Task: estimate the PBEsol result for Sc3Al (space group P63/mmc).
Answer: shear modulus 45 GPa and Young's modulus 110 GPa

Q: What does r²SCAN give for CuAl2 (space group Fddd, No. 70)?
A: The shear modulus is 45 GPa and the Young's modulus is 118 GPa.
When CuAl2 (I4/mcm) is measured, the shear modulus is 41.4 GPa (4.2 K, ultrasonic pulse-echo). When CuAl2 (body-centred tetragonal, I4/mcm) is measured, the Young's modulus is 105 GPa.

Q: What does r²SCAN give for V3Ni9Cu3Zn (space group P21/m, No. 11)?
A: The shear modulus is 87 GPa and the Young's modulus is 229 GPa.

Task: estimate the r²SCAN result for Li11Ti24N36 (space group P2/m, No. 10).
Answer: shear modulus 100 GPa and Young's modulus 248 GPa